Compound	Symmetry	Theory	Remark	Formation energy per atom [eV/atom]	measured
Pd4BC	I422	PET-OMat-S (machine-learned potential)	-	0.4	-
lithiated spinel NiLiO2	-	PBE	-	-1.3	NiLiO2 (R-3m): formation enthalpy = -593.2 kJ/mol (powder, 298 K, high-temperature oxide melt drop solution calorimetry)
BaLiAs	P-6m2	PBE	-	-1.0	-
La2Si2O7	P21/m	vdW-DF-cx	doubtful: it includes the strain energy of another functional's geometry	-3.3	-
ordered In0.5Ga0.5As0.5Sb0.5	P3m1	PET-OMat-S (machine-learned potential)	-	-0.2	-
ordered BaZr0.5Ti0.5O3	P4/mmm	PBEsol	-	-3.3	-
TeSbBr	P-6m2	LDA	doubtful: it includes the strain energy of another functional's geometry	0.0	-
Ti3Nb2CN4	R3m	PET-OMAD-S (machine-learned potential)	-	-1.5	-
Mo3TaS8	P-6m2	optB88-vdW	-	-1.1	-
Al3PSb2	I4/mmm	PBE	-	0.0	-
NbNaO3	R3m	PBEsol	-	-2.5	NbNaO3 (Pbcm): formation enthalpy = -1315.9 kJ/mol, or -2.7277 eV/atom (298 K)
PbAgLa2Sb4	P-4m2	PBE	-	-0.6	-
CrKSe2	R3m	PBEsol	-	-0.8	-
ordered Sr0.5Ba0.5RuO3	I-42m	PBE	-	-1.8	-
SrCa2MgSi2	Pmn21	r2SCAN	doubtful: it includes the strain energy of another functional's geometry	-0.4	-
GaIn2YP4	Pmm2	PBE	doubtful	-0.3	-